{"compound": "La3CoAl3Si2", "space_group": "P-62m", "system": "(10-10) surface, 18.4 Å film", "method": "DFT-r2SCAN", "computed band gap E_g [eV]": 0.0}
{"compound": "Ta4Ga2C", "system": "thin (100)-oriented layer, about 7 Å thick, orientation given in the ordered crystal's axes, with titanium in place of the outermost tantalum", "method": "DFT-r2SCAN", "computed band gap E_g [eV]": 0.0}
{"compound": "Sc4Ru3Si", "space_group": "P4/mmm", "method": "SG4", "computed band gap E_g [eV]": 0.0}
{"compound": "HfPtNiZn", "space_group": "I-4m2", "system": "(100) surface, 5.9 Å film", "method": "DFT-HSE06", "computed band gap E_g [eV]": 0.0}
{"compound": "ScAg3AsPO8", "space_group": "Cm", "method": "HSE12s", "computed band gap E_g [eV]": 3.3}
{"compound": "Sc2Ga3AlN6", "space_group": "C2/m", "system": "(100) surface, 4.5 Å thick", "method": "HISS+SOC", "computed band gap E_g [eV]": 1.2}
{"compound": "Fe3Pt", "space_group": "I4/mmm", "method": "DFT-PBEsol", "computed band gap E_g [eV]": 0.0}
{"compound": "ZrPd2In", "space_group": "P4/mmm", "system": "(110) surface, 9.6 Å thick", "method": "DFT-r2SCAN", "computed band gap E_g [eV]": 0.0, "experimental value": "bulk ZrPd2In (Heusler, Fm-3m): band gap = 0 eV (a metal, no gap)"}
{"compound": "lanthanum yttrium sulfide", "space_group": "P2_1/m", "system": "(110) surface, 10.6 Å thick", "method": "DFT-HSE06", "computed band gap E_g [eV]": 2.4}
{"compound": "TaSn", "space_group": "P2_13", "system": "(001) surface, 5.4 Å thick", "method": "DFT-HSE06", "computed band gap E_g [eV]": 0.0}
{"compound": "Sc5Pd4Al", "space_group": "P4/mmm", "system": "(110) surface, 4.6 Å thick", "method": "DFT-HSE06", "computed band gap E_g [eV]": 0.0}
{"compound": "CdCl2-type cobalt(II) chloride", "system": "2D slab, 2L", "method": "GW (G0W0 from r2SCAN)", "computed band gap E_g [eV]": 4.5, "experimental value": "CoCl2 (R-3m): band gap = 3.9 eV (film, 1 layer, scanning tunnelling spectroscopy at low temperature)"}
{"compound": "In2SiS2Se", "space_group": "P-1", "system": "2D slab, 2L", "method": "r2SCAN-L", "computed band gap E_g [eV]": 1.8}
{"compound": "Fe5Co4Ni", "space_group": "P4/m", "system": "(101) surface, 10.3 Å thick", "method": "DFT-HSE06", "computed band gap E_g [eV]": 0.0}
{"compound": "Zr2Pt2AlBi", "space_group": "I-42d", "method": "DFT-r2SCAN", "computed band gap E_g [eV]": 1.1}
{"compound": "Rb3O4F", "space_group": "I4/mmm", "method": "HSEsol", "computed band gap E_g [eV]": 0.0}
{"compound": "Sr4Hf3TiO11", "space_group": "Pm", "method": "DFT-HSE06", "remark": "doubtful", "computed band gap E_g [eV]": 0.4}
{"compound": "RbMgCrBr6", "system": "thin (11-20)-oriented layer, approximately 10 Å thick, with Cl on the outermost Br sites", "method": "DFT-HSE06", "computed band gap E_g [eV]": 2.6}
{"compound": "Rh3Cu7", "space_group": "C2/m", "system": "(100) surface, 12.9 Å thick", "method": "DFT-HSE06", "computed band gap E_g [eV]": 0.0}
{"compound": "UNi2Sn", "space_group": "Fm-3m", "method": "DFT-HSE06", "computed band gap E_g [eV]": 0.0}
{"compound": "CaMgPt2Al", "system": "thin (100)-oriented layer, approximately 10 Å thick, with In on the outermost Al sites", "method": "DFT-HSE06", "computed band gap E_g [eV]": 0.0}
{"compound": "V2AuS4", "space_group": "Imm2", "system": "(110) surface, 12.3 Å thick", "method": "HSE12s", "computed band gap E_g [eV]": 0.6}
{"compound": "ordered Sr2.5Ca0.5Zn2", "space_group": "P4/mmm", "system": "(110) surface, 8.2 Å thick", "method": "DFT-PBEsol", "computed band gap E_g [eV]": 0.0}
{"compound": "Ti2Mo5", "space_group": "R-3m", "system": "(0001) surface, 12.7 Å film", "method": "DFT-HSE06", "computed band gap E_g [eV]": 0.0}
{"compound": "Au5CuSn6", "space_group": "P-31m", "system": "(11-20) surface, 11.2 Å thick", "method": "DFT-HSE06", "computed band gap E_g [eV]": 0.0}
{"compound": "SrCu2As2", "space_group": "P4/nmm", "system": "(100) surface, 8.5 Å thick", "method": "DFT-r2SCAN", "computed band gap E_g [eV]": 0.0, "experimental value": "bulk SrCu2As2 (I4/mmm): band gap = 0 eV (metallic, no gap)"}
{"compound": "MgYAl4", "system": "thin (100)-oriented layer, ~9 Å slab cut parallel to {11-20} of the hexagonal parent structure, with Zn occupying the outermost Mg sites", "method": "HSEsol", "computed band gap E_g [eV]": 0.0}
{"compound": "Ga3Al2P2Sb3", "space_group": "R3m", "method": "DFT-HSE06", "remark": "doubtful", "computed band gap E_g [eV]": 0.2}
{"compound": "BaGeAsP", "space_group": "I2_12_12_1", "method": "DFT-HSE06", "computed band gap E_g [eV]": 0.8}
{"compound": "Rb2PuCl6", "space_group": "P-3m1", "method": "PBEsol+SOC", "computed band gap E_g [eV]": 0.3}
{"compound": "PbSbO2Cl", "space_group": "Cmcm", "method": "DFT (LDA)", "computed band gap E_g [eV]": 1.8}
{"compound": "LuTlPo2", "space_group": "R-3m", "system": "(11-20) surface, 6.6 Å thick", "method": "DFT-HSE06", "computed band gap E_g [eV]": 1.0}